Calculated properties

iron distannide (Fmmm, #69) was studied in r²SCAN, where its volume per atom equals 19.2 A^3/atom. When FeSn2 (I4/mcm) is measured, the volume is 18.97 Å³/atom (diffraction).

Zn2Hg2SSe2Te (Pmm2, #25) was studied in HSE, where its volume per atom equals 26.6 A^3/atom.